Computed values

crystal, space group, system, method, remark, result, lab value
Ir2 Ni1 Si2, "P3m1, no. 156", -, PET-OMat-S (machine-learned potential), -, ΔEf -0.23 eV/atom, -
hexagonal zinc selenide, -, -1.5% axial strain in the [1-100] direction, HSE06, -, mean transverse strain ε_trans 0.434 %, -
Cl2 Pt1 S1, "P-1, no. 2", -, LDA, -, calculated band-gap energy 1.64 eV, -
Gd2 Ni1 O5 Pb1, "Immm, no. 71", -, PET-OMat-S (machine-learned potential), -, bulk modulus 127 GPa, -
C6H16Al2Cl4N2, P-1, at 1.5 GPa, r2SCAN+D3(BJ), -, distance from chlorine to the furthest atom in its first coordination sphere 2.109 angstrom; (V − V0)/V0 -9.053 %, -
C3 S8, "P-1, no. 2", -, optPBE-vdW, -, volume per atom 21.7 Å³/atom, volume = 20.98 Å³/atom (diffraction)
NbVMo4, P21/m, +1.2% biaxial strain in the (001) plane, r2SCAN, -, distance from niobium to the furthest atom in its first coordination sphere 3.190 angstrom; lattice strain Δd/d0 of the (001) planes -1.099 %, -
orthorhombic perovskite magnesium metagermanate, -, -, SG4, -, electron band mass 0.38 m0, -
CsRbBa2P2, P-4m2, -, r2SCAN, -, volume per atom 40.6 Å³/atom, -
As1 Bi5 Ga6, "C222, no. 21", -, r2SCAN, -, density 7.028 g/cm3; average nearest-neighbor distance 2.643 angstrom; unit-cell parameter a 6.235 angstrom; b-axis lattice constant 18.68 angstrom; lattice constant c 6.241 angstrom; average distance from the Bi site to its 4 nearest neighbors 2.739 angstrom, -
Al1 Co1 Cu1, "I4mm, no. 107", P = 8 GPa, LDA, -, density of states within about 0.2 eV of the Fermi energy 0.483 states/eV per atom; mean Fermi speed 3.828 10⁵ m/s, -
Ga4SeS3, Cmmm, -, optPBE-vdW, doubtful: it includes the strain energy of another functional's geometry, ΔEf -0.46 eV/atom, -
Mo4 S5 Se2 Te1, "P3m1, no. 156", -, GFN1-xTB (tight binding), doubtful: it relaxed to a cell whose proportions differ from the given one's by over 8%, orientationally averaged effective hole mass (harmonic average) 1.017 m0, -
Cd2 Hg3 Se5, "I-4m2, no. 119", -, HSE06, doubtful: it includes the strain energy of another functional's geometry, ΔEf -0.48 eV/atom, -
C4H4Cl2HgN2O, P21/c, at 3 GPa, HSE06+D3, -, volume per atom 11.8 Å³/atom, "C4H4Cl2HgN2O (P21/c) at ambient pressure: volume = 13.60 Å³/atom (295 K, diffraction)"
In4 Te4 Zr1, "P-1, no. 2", +1% axial strain in the [001] direction, PBEsol, -, unit-cell parameter a 4.223 angstrom; b-axis lattice constant 7.218 angstrom; lattice constant c 9.577 angstrom; density 6.500 g/cm3; average nearest-neighbor distance 2.992 angstrom; minimum first-shell distance around In 3.089 angstrom, -